First-principles data

Compound & Space group & System & Functional & Remark & Result & observed \\
\hline
DyTl3 & Pm-3m & (111) surface & DFT (r2SCAN) & on (111), next to Dy & energy of H2O's fragments side by side in r2SCAN -0.95 eV & - \\
tetragonal CuNaO & I4/mmm & - & DD-r2SCANH with spin-orbit coupling & - & excess of the least direct gap over the band gap by DD-r2SCANH 0.18 eV & - \\
monoclinic Bi$_{2}$Pb$_{4}$Se$_{7}$ & C2/m & - & r2SCAN+rVV10 & - & formation energy -0.53 eV per atom & - \\
orthorhombic Lu$_{6}$Ba$_{4}$O$_{13}$ & Iba2 & - & DD-r2SCANH with spin-orbit coupling & - & excess of the least direct gap over the band gap by DD-r2SCANH 0.00 eV & - \\
trigonal IrNi$_{2}$Sc$_{3}$(01$\bar{1}$4) surface & P$\bar{3}$m1 & - & r2SCAN+rVV10 & - & surface energy 1.78 J/m² & - \\
Bi12SiO20 & I23 & Pb on Bi's site & r2SCAN, against HSE06's band edges & - & defect's donor level, below the conduction-band bottom 2.71 eV; defect's deepest level, from the nearer band edge 0.90 eV; defect's acceptor level, above the valence-band top 0.90 eV & - \\
orthorhombic Ga$_{4}$Ba$_{5}$Se$_{10}$ & Cmme & - & DFT (r2SCAN) & - & density 5.30 g/cm³; energy above competing phases 51 meV/atom; cohesive energy 4.04 eV/atom & - \\
trigonal Cd$_{4}$MgO$_{5}$ & P3m1 & - & DFT (r2SCAN) & - & formation energy -1.48 eV per atom & - \\
tetragonal Ir$_{3}$Pu$_{5}$ & I4/mcm & neutral iridium monovacancy, Ir-rich chemical potentials & DFT (r2SCAN) & - & formation energy 2.30 eV & - \\
triclinic Ag$_{4}$TeSe$_{2}$(01$\bar{1}$) surface & P1 & - & r2SCAN+rVV10 & - & surface energy 0.49 J/m² & - \\
monoclinic Ta$_{3}$O$_{6}$N & Cm & - & r2SCAN+rVV10, without spin-orbit coupling, over all directions & - & mean electron effective mass 0.89 electron masses & - \\
ZrMnFe & Amm2 & - & DFT (r2SCAN) & - & volume 15.6 Å³ per atom & - \\
orthorhombic Al$_{6}$Sr$_{2}$O$_{11}$ & Pnnm & - & hybrid DFT (HSE06) & - & theoretical least direct gap 5.93 eV; theoretical band gap with spin-orbit coupling 5.93 eV & - \\
Ca10AlTi8NbSi10O50 & P-1 & - & hybrid DFT (HSE06) & - & theoretical band gap 4.59 eV & - \\
alpha-GeTe & R3m & - & r2SCAN+D4 & - & volume 28.0 Å³ per atom & GeTe (Fm-3m): volume 27.27 Å³/atom (diffraction) \\
Sc3SbTe3 & I4132 & - & r2SCAN+rVV10 & - & formation energy -1.34 eV per atom & - \\
monoclinic Sn$_{2}$Cd$_{3}$Cs & C2/m & - & DFT (r2SCAN) & - & net magnetic moment 0.00 μB per atom & - \\
orthorhombic ZnCuSc(101) surface & Amm2 & - & DFT (r2SCAN) & - & surface energy 1.56 J/m² & - \\
ZnMnSi2O6 & P21/c & - & r2SCAN+U & the magnetic order is undecided & net magnetic moment 0.00 μB per atom & - \\
SrCuSeF & P4/nmm & - & hybrid DFT (HSE06) & - & theoretical least direct gap 2.50 eV & SrCuSeF (P4/nmm): optical gap 2.8 eV (at an unstated temperature, by optical transmission, on a film) \\
orthorhombic Ti$_{2}$HfN$_{3}$ & Immm & - & DFT (PBEsol) & - & bulk modulus 286 GPa & - \\
tetragonal Cd$_{4}$MgSe$_{5}$ & I$\bar{4}$ & - & hybrid DFT (HSE06) & - & theoretical band gap 1.94 eV & - \\
rhombohedral Hf$_{7}$Ba$_{2}$O$_{16}$ & R$\bar{3}$ & - & DFT (r2SCAN) & - & electronic permittivity by r2SCAN 4.36 & - \\
monoclinic AlCe$_{2}$Ge$_{6}$ & C2/m & - & DFT (r2SCAN) & - & theoretical band gap 0.00 eV & - \\
AcHgBi2 & P4/nmm & - & r2SCAN+rVV10 & - & mean surface energy of the equilibrium shape 0.59 J/m²; share of the equilibrium shape on its main form of face 35 %; flatness of the equilibrium shape 1; elongation of the equilibrium shape 1.11; sphericity of the equilibrium shape 0.95; formation energy of a 5 nm particle -0.490 eV per atom & - \\
monoclinic Al$_{4}$Sc$_{2}$Ba$_{6}$O$_{15}$ & P2/c & - & DD-RSH-CAM with spin-orbit coupling & - & theoretical excess of the least direct gap over the band gap by DD-RSH-CAM 0.00 eV & - \\
orthorhombic SnP$_{4}$O$_{12}$ & Pbcn & - & DFT (r2SCAN) & - & shear modulus 20 GPa; Young's modulus 46 GPa & - \\
NaTlBaO3 & Cc & (110) surface & DFT (r2SCAN) & - & surface energy 0.61 J/m² & - \\
CdZr(AsO4)2 & I-4m2 & - & r2SCAN+rVV10, averaged at 300 K & - & mean hole mass 1.20 mₑ & - \\
tetragonal Al$_{2}$SiSe & I$\bar{4}$2d & - & DFT (r2SCAN) & no self-trapped carrier was found & hole self-trapping energy 0.00 eV & - \\
double perovskite IrCoLa$_{2}$O$_{6}$ & - & - & DFT (r2SCAN) & - & formation energy -2.41 eV per atom & - \\
cubic tungsten dinitride(100) surface & Fd$\bar{3}$m & - & DFT (r2SCAN) & - & ionization potential 6.18 eV & - \\